First-principles data

crystal & symmetry & case & functional & remark & calculated band gap [eV] & observed \\
\hline
VS2H & R3m & +1% uniaxial strain along [1-100] & r2SCAN-L & - & 1.11 & - \\
MgCd$_3$TeSe$_3$ & R3m & - & PBE0-1/3 & - & 2.95 & - \\
SnCl$_2$F & I4/mmm & - & DFT-HSE06 & - & 2.27 & - \\
Gd$_2$AgZn intermetallic & P4/mmm & +2% biaxial strain in the (001) plane, other dimensions held & DFT-HSE06 & - & 0.00 & - \\
Cu2ZnSnSTe3 & Cm & - & DFT-HSE06 & doubtful & 0.51 & - \\
RhSn$_4$ intermetallic & P3$_1$21 & at 2 GPa & r2SCAN+D3(BJ)-ATM & - & 0.00 & - \\
MgRuIn & Amm2 & -3.6% biaxial strain in the (001) plane, other dimensions held & DFT-r2SCAN & - & 0.00 & - \\
SnGe$_5$SeTe$_5$ & Cm & +3% uniaxial strain along [001] & DFT-HSE06 & doubtful: the cells may differ in a second way, such as a distortion that only some of them made, so their differences needn't come from the stated change & 0.78 & - \\
Na2O & Fd-3m & -2% biaxial strain in the (111) plane & DFT-HSE06 & - & 2.29 & - \\
Sc$_3$Pd$_2$In$_4$ intermetallic & P-6 & - & DFT-HSE06 & - & 0.00 & - \\
Ge$_2$SeTe & - & isolated sheet, +3% uniaxial strain along a shortest lattice vector, other dimensions held & DFT-HSE06 & - & 1.04 & - \\
B2 MnPd & Pm-3m & - & OFR2 & not the ground state & 0.00 & MnPd (P4/mmm): band gap = 0 eV (metallic, no gap) \\
Sr$_4$In$_2$Zn$_6$Sn$_3$Ge$_5$ & Fmm2 & - & r2SCAN+SOC & - & 0.00 & - \\
RuCo$_2$Pt$_5$Ni$_2$ intermetallic & P2/m & - & DFT-r2SCAN & - & 0.00 & - \\
BeSnPSb & Cc & - & PBE0 & - & 1.28 & - \\
ScN & P42/mnm & - & HSEsol & - & 3.11 & ScN (Fm-3m): band gap = 0.9 eV \\
K$_2$Mg$_2$SbBi & P4mm & - & DD-PBE0 & - & 1.34 & - \\
InGa$_4$P$_4$Sb & R3m & - & DFT-HSE06 & - & 0.62 & - \\
lanthanum silver silicide La$_5$Ag$_4$Si & P4/mmm & - & OFR2 & - & 0.00 & - \\
theta-aluminium oxide & C2/m & +3.38% shear strain between [100] and [010] & DFT-HSE06 & - & 6.57 & unstrained Al2O3 (θ, C2/m): band gap = 7.4 eV \\
discandium trisulfide & R-3m & - & revM11 & - & 7.90 & Sc2S3 (Fddd): band gap = 2.78 eV \\
MgZnSSe & P2/m & - & DFT-HSE06 & doubtful & 0.37 & - \\
vanadium(II) selenide & Cmcm & -1.5% uniaxial strain along [010] & DFT-PBEsol & - & 0.27 & - \\
stannite copper cadmium germanium selenide & - & -1.5% biaxial strain in the (100) plane & r2SCAN0 & - & 1.75 & unstrained Cu2CdGeSe4 (tetragonal stannite, I-42m): band gap = 1.2 eV (single crystal, 300 K, optical absorption) \\
InGa$_4$As$_3$Bi$_2$ & R3m & on the lattice of InGa4As3Sb2 & SOGGA & - & 0.00 & - \\
calcium copper oxide Ca$_4$CuO$_5$ & I4/m & - & DFT-HSE06 & - & 2.34 & - \\
ScNb$_2$Al$_4$ intermetallic & I4/mmm & - & DFT-HSE06 & - & 0.00 & - \\
tantalum manganese oxide Ta$_3$MnO$_8$ & Cm & - & HISS & not the ground state & 0.00 & - \\
C$_6$H$_{18}$N$_8$O$_6$Te$_2$ & P-1 & - & HSE06+D3(BJ) & - & 3.13 & - \\
gamma-glycine (C$_2$H$_5$NO$_2$) & - & - & DD-r2SCANH & - & 9.55 & optical gap = 4.86 eV (UV-vis transmission) \\
MoRu2 & C2/m & +1% uniaxial strain along [100] & WC & - & 0.00 & - \\
WPt2Co & Cmcm & at 2 GPa & r2SCAN+rVV10 & - & 0.00 & - \\